Calculations on orthorhombic TiNbRu4Al2 (Pmm2) with PET-OMat-S (machine-learned potential) yield a shear modulus (Hill average) of 63.63 GPa and a Young's modulus (Hill average) of 171.1 GPa.
Calculations on rhombohedral RbTaO3 (R3m) with GW (G0W0 from PBE) yield a computed band gap of 3.74 eV.
With HSE06@PBE, we obtain for LiCaAlF6 (LiCAF) (+0.75% biaxial strain parallel to (0001)) a computed band gap of 10.10 eV. When unstrained LiCaAlF6 (P-31c) is measured, the optical gap is 10.7 eV (optical absorption edge).
Calculations on hexagonal InBNP (P-6m2) with PBE+D3(BJ) yield a volume of 17.0 Å³ per atom.
With GGA-PBE, we obtain for a sheet of NbS2 a lowest optical phonon at the zone centre (negative if imaginary) of 211.0 cm⁻¹.
Calculations on 1T-HfS2 (P-3m1) with vdW-DF-cx yield a bulk modulus of 39 GPa. Measurements on it find a bulk modulus of 31.9 GPa.
Calculations on Ga2CS (R3m) (+2% uniaxial strain along [0001], other dimensions held) with GGA-PBE yield a computed smallest direct gap of 1.111 eV.
Calculations on C15 ScAl2 (Fd-3m) with PET-OMAD-S (machine-learned potential) yield a lowest optical phonon at the zone centre (negative if imaginary) of 123.4 cm⁻¹.
Calculations on tetragonal IrCu2 (I4/mmm) (-1% biaxial strain parallel to (110)) with GGA-PBEsol yield a lattice constant a of 2.636 Å, a lattice constant c of 10.58 Å, a density of 14.43 g/cm³, a mean distance to the nearest neighbour of 2.518 Å, a shortest distance from Cu to its first shell of neighbours of 2.483 Å and a longest distance from Cu to its first shell of neighbours of 2.636 Å.
With GGA-PBEsol, we obtain for hexagonal SbI3 (P6_3) a volume of 39.5 Å³ per atom. Experimentally, SbI3 (R-3) has a volume of 42.20 Å³/atom (diffraction).
Calculations on cubic CsGeCl3 (Pm-3m) with SCAN yield a hole mass (harmonic mean over directions) of 0.087 m_e.
Calculations on tetragonal RuCoAl2 (P4/mmm) with GGA-PBEsol yield a lowest optical phonon at the zone centre (negative if imaginary) of 182.8 cm⁻¹.
With DFT-LDA, we obtain for monoclinic FeTaO4 (P2/c) a largest spin moment on one atom of 3.943 μB. When FeTaO4 (P42/mnm) is measured, the ordered moment is 2.96 μB (for Fe, 77 K).
With GGA-PBEsol, we obtain for tetragonal HfGeN2 (P4/mmm) a lowest optical phonon at the zone centre (negative if imaginary) of -133.2 cm⁻¹.
Calculations on monoclinic WSSe (Cm) (uniaxial strain ∥ [010]: +3%, transverse dimensions constant) with vdW-DF-cx yield a hole mass (harmonic mean over directions) of 0.714 m_e, an energy relative to the unstrained cell of 11.38 meV/atom and a uniaxial stress, positive in tension of 6.066 GPa.
With r²SCAN, we obtain for monoclinic ordered ThNBr0.5Cl0.5 (P2_1/m) (+3% biaxial strain parallel to (001)) a lattice constant a of 7.576 Å, a lattice constant b of 4.218 Å, a lattice constant c of 8.060 Å, a density of 7.833 g/cm³, a mean distance to the nearest neighbour of 2.644 Å and a shortest distance from Br to its first shell of neighbours of 3.345 Å.